Computed values

Calculations on orthorhombic LaYAl₂O₆ [Imm2] (+1.6% strain along [100], no Poisson relaxation) with HSE06@PBE yield a calculated minimum direct band gap of 5.998 eV. With hybrid DFT (HSE06), we obtain for monoclinic InNbO₄ (+1% (001) biaxial strain) a maximum distance from O to its first-shell neighbors of 2.156 angstrom and an ε_⊥ (normal to the (001) plane) of -0.885 %. Calculations on orthorhombic CFN [Pmmn] with evGW@r2SCAN yield a calculated band gap of 11.4 eV. Calculations on orthorhombic Li₂Al₂SeS₃ [Fmm2] (P1 chemical order, 67% hetero-pairs) with DFT (PBEsol) (remark: doubtful: it relaxed to a cell whose proportions differ from the given one's by over 8%) yield a relative energy E_rel (reference: C2 ordering) of 21.71 meV per atom. With DFT (r2SCAN), we obtain for hexagonal GdH₃ [P6₃/mmc] (+2% (0001) biaxial strain) a V/N of 10 A^3/atom. Experimentally, unstrained GdH3 (P-3c1) has a volume of 10.13 Å³/atom (diffraction). With PBEsol+SOC, we obtain for cubic YNi₂ [Fd3̄m] a near-Fermi-level density of states (DOS, window half-width ≈ 0.2 eV) of 0.515 states/eV per atom. With DFT (PBEsol), we obtain for tetragonal WPd₂Ag [P4/mmm] (under an applied pressure of 16 GPa) a density of 14.48 g cm⁻³, a mean nearest-neighbour (NN) spacing of 2.679 angstrom and an avg. NN distance at the W site (12 neighbors) of 2.782 angstrom. Calculations on Cs2K4I5Br [Amm2] (+1.8% shear strain between [001] and [010]) with hybrid DFT (HSE06) yield a mean nearest-neighbour (NN) spacing of 3.514 angstrom and a shortest bond length from K to its first coordination sphere of 3.298 angstrom. Calculations on monoclinic KTlGe₂H₆ [Pm] with DFT (PBEsol) yield a conduction-band effective mass of 0.37 m₀. With SOGGA11-X, we obtain for Y6ScGaN8 [P2/m] an E_onset (α = 10 μm⁻¹) of 3.700 eV, a 589 nm reflectivity of 19.98 %, an optical constant n at 589 nm of 2.617, an extinction coefficient at 589 nm of 0.000, an optical constant n at 193 nm of 2.548 and an extinction coefficient at 193 nm of 1.172. Calculations on Ba3Ni2Ge4O14 [C2] with PBE+U yield a net magnetic moment μ of 0.1 μB/atom. With BLYP, we obtain for trigonal CdZn₇O₈ [P3m1] a calculated band gap of 0.4 eV. With PBE0, we obtain for InAl5As4Sb2 [P3m1] a V/N of 26 A^3/atom. With DFT (r2SCAN), we obtain for tetragonal AuAlSnSe₄ [I4̄] a harmonic mean of the directional hole effective masses of 0.297 m₀, a Voigt–Reuss–Hill shear modulus of 13.54 GPa, an E_Hill of 36.02 GPa, a single-crystal elastic constant C11 of 48.94 GPa and a single-crystal elastic constant C12 of 22.74 GPa. With DFT (PBEsol), we obtain for a sheet of Sb2SeS2 (+3% biaxial strain in its plane) a conduction band minimum below the vacuum level of 4.6 eV. With DFT (r2SCAN), we obtain for trigonal Li₃CeSb₂ [P3̄m1] ([112̄0], [11̄00] shear strain component = +3.6%) a calculated band gap of 0.4 eV.